Calculated properties

| compound | symmetry | case | theory | remark | result | measured |
|---|---|---|---|---|---|---|
| Pt2Si3 | P63/mmc | substitutional Cd impurity at the Pt site, 1 in 12 | r2SCAN | - | ΔE_sub 3.35 eV | - |
| ScRuCoP2 | I-4m2 | (1 0 0) face, 3.8 Å film | HSE06 | doubtful: it includes the strain energy of another functional's geometry | surface energy 1.85 J/m² | - |
| RbH2OF | Pnma | substitutional Cl impurity at the F site, 1 in 8 | r2SCAN | - | ΔE_sub 1.92 eV | - |
| FePdNi4 | C2/m | (1 0 0) face, 3.8 Å film | r2SCAN | - | average DOS within approximately ±0.2 eV of the Fermi level 0.715 states/eV per atom; degree of spin polarisation around EF -63.08 %; largest on-site spin moment 3.157 Bohr magnetons | - |
| vanadium(IV) oxide(R) | - | substitutional Br impurity at the O site, 1 in 16 | HSE06 | - | total spin magnetic moment of the cell 9 Bohr magnetons; largest on-site spin moment 1.376 Bohr magnetons | - |
| Mg14InSn | P4/mmm | neutral Mg interstitial, 32-atom cell, from the pure elements | r2SCAN+D3(BJ) | - | formation energy 2.19 eV | - |
| NiAgCu4 | P-3m1 | (10-10) surface, 9.0 Å film | HISS | - | net magnetic moment μ 0.15 μB/atom | - |
| ordered Hf3.5Zr0.5N3 | Pm | - | HSE06 | - | average DOS within approximately ±0.4 eV of the Fermi level 0.245 states/eV per atom | - |
| Pd6BiO8 | Fm-3m | neutral missing Pd atom, 30-atom cell, from the pure elements | r2SCAN | - | formation energy 1.25 eV | - |
| 1T-tantalum disulphide | - | substitutional Sb impurity at the Ta site, 1 in 9 | LDA | - | average DOS within approximately ±0.4 eV of the Fermi level 0.408 states/eV per atom | - |
| weberite Na2NiCrF7 | - | - | r2SCAN | not the ground state | lattice parameter a 7.147 Å; b lattice parameter 10.21 Å; lattice constant c 7.395 Å | a = 7.183, b = 10.224, c = 7.414 Å (diffraction, on the paper's own axes) |
| SrCaPt | F-43m | - | r2SCAN | - | calculated E_LUMO − E_HOMO 0.000 eV | - |
| VSn2PtS8 | Cm | - | r2SCAN | - | net magnetic moment μ 0.08 μB/atom | - |
| ScHfRhZn | F-43m | neutral Hf-on-Zn antisite, 32-atom cell | r2SCAN+SOC | - | average DOS within approximately ±0.4 eV of the Fermi level 0.708 states/eV per atom | - |
| Ag5Te2Se | C2/c | (110) surface, 8.7 Å film | r2SCAN+D3(BJ)-ATM | doubtful: the gap is so narrow that the bands may be crossed or inverted | calculated Eg 0.06 eV | - |
| LaRhAl11 | P-1 | neutral missing Al atom (next to 9 Al, 2 La and 1 Rh), 26-atom cell | vdW-DF-cx | - | average DOS within approximately ±0.4 eV of the Fermi level 0.413 states/eV per atom | - |